First-principles data

At the SevenNet-0 (machine-learned potential) level, trigonal ZrTaNb (space group P3m1) shows a volume per atom of 19.7 Å3/atom. According to DFT (r2SCAN), monoclinic MgAg2SnTe3Se (space group Cm) (Cm site ordering, fraction of unlike pairs = 50%) has a volume per atom of 31.9 Å3/atom. At the PET-OMat-S (machine-learned potential) level, K2Al3 (space group I4/mmm) shows a volume per atom of 30.6 Å3/atom. At the r²SCAN+SOC level, trigonal Pt2Mg3 (space group P-3m1) shows a volume per atom of 18.3 Å3/atom. According to hybrid DFT (HSE06), In2AgSb (space group P4/mmm) has a volume per atom of 24.7 Å3/atom. At the DFT-PBEsol level, rhombohedral Mg4SnSe2Te3 (space group R3m) shows a volume per atom of 24.6 Å3/atom. According to rVV10, triclinic C4H5F3O3 (space group P-1) (at 3 GPa) has a volume per atom of 8.4 Å3/atom. Measurements on C4H5F3O3 (P-1) at ambient pressure find a volume of 9.98 Å³/atom (100 K, diffraction). At the HSE03 level, trigonal Ti5Mo4 (space group P-3m1) shows a volume per atom of 16.0 Å3/atom. According to DFT (r2SCAN), monoclinic InAg2Sb (space group P21/m) has a volume per atom of 22.1 Å3/atom. According to DFT-PBEsol, monoclinic AgHgInTe3 (space group Cm) (Cm site ordering, fraction of unlike pairs = 57%) has a volume per atom of 33.6 Å3/atom. At the hybrid DFT (HSE06) level, tetragonal BaAg2SnSe4 (space group I-42m) shows a volume per atom of 28.5 Å3/atom. Experimentally, BaAg2SnSe4 (I222) has a volume of 27.81 Å³/atom (298 K, diffraction). According to PET-MAD-S 1.6 (machine-learned potential), Ag2CuAl5 (space group Cmmm) (-1.5% biaxial strain in the (010) plane) has a volume per atom of 15.3 Å3/atom. According to PET-MAD-S 1.6 (machine-learned potential), BaAgIn6 (space group P4/mmm) has a volume per atom of 27.6 Å3/atom. At the PET-MAD-S 1.6+D3(BJ) (machine-learned potential) level, triclinic C10H18Br2N4S2Sn (space group P-1) (-2.4% axial strain in the [010] direction) (remark: doubtful: the cells may differ in a second way, such as a distortion that only some of them made, so their differences needn't come from the stated change) shows a volume per atom of 11.1 Å3/atom. Experiment gives unstrained C10H18Br2N4S2Sn (P-1) a volume of 11.75 Å³/atom (293 K, diffraction). According to DFT-PBEsol, tetragonal ZrPt2Ge3 (space group I4/mmm) has a volume per atom of 17.6 Å3/atom. According to r²SCAN+rVV10, A15 V3Co (biaxially strained by +2% in the (110) plane) has a volume per atom of 12.5 Å3/atom. According to BEEF-vdW, tetragonal Li2MgSiTe4 (space group I-4) has a volume per atom of 31.5 Å3/atom. At the DFT-PBEsol level, orthorhombic Ga4Al3N4As3 (space group Imm2) shows a volume per atom of 15.0 Å3/atom. According to DFT (r2SCAN), NbRh5 (space group Cmmm) (-0.8% biaxial strain in the (010) plane) has a volume per atom of 14.2 Å3/atom. According to rev-vdW-DF2, trigonal W2V2S5Te3 (space group P3m1) has a volume per atom of 20.2 Å3/atom. According to HSE06+D3(BJ), C4H6N4O3S2 (space group P-1) has a volume per atom of 10.7 Å3/atom. When C4H6N4O3S2 (P-1) is measured, the volume is 10.81 Å³/atom (100 K, diffraction). At the BEEF-vdW level, Ba3Ta2O3S4 (space group P63) shows a volume per atom of 24.0 Å3/atom. At the DFT-PBEsol level, La2PtAu (space group Pmc21) shows a volume per atom of 25.3 Å3/atom. At the PET-OMat-S (machine-learned potential) level, Ca2Ni3As (space group R-3m) shows a volume per atom of 16.1 Å3/atom. At the DFT-PBEsol level, Ti4Ru6Bi2SbAs (space group Cm) (-1% biaxial strain in the (001) plane) shows a volume per atom of 16.4 Å3/atom. According to OFR2, cubic Pt7Pb (space group Fm-3m) has a volume per atom of 16.0 Å3/atom. At the r²SCAN+D3(BJ) level, trigonal Sn2Pt3S5Se5 (space group P3m1) (at 2 GPa) shows a volume per atom of 20.6 Å3/atom. According to DFT-PBEsol, trigonal Tm2O2Se (space group P-3m1) has a volume per atom of 16.4 Å3/atom. According to DFT (LDA), hexagonal Mn4GaC2As (space group P-6m2) (at 4.5 GPa) (remark: doubtful) has a volume per atom of 10.2 Å3/atom. At the DFT (LDA) level, SnTiS3Te (space group P3m1) shows a volume per atom of 21.3 Å3/atom. At the DFT-PBEsol level, monoclinic In3Sc2N5 (space group C2/m) (+2% axial strain in the [001] direction) shows a volume per atom of 12.2 Å3/atom. At the hybrid DFT (HSE06) level, Cs3PoF (space group Pm-3m) shows a volume per atom of 41.7 Å3/atom.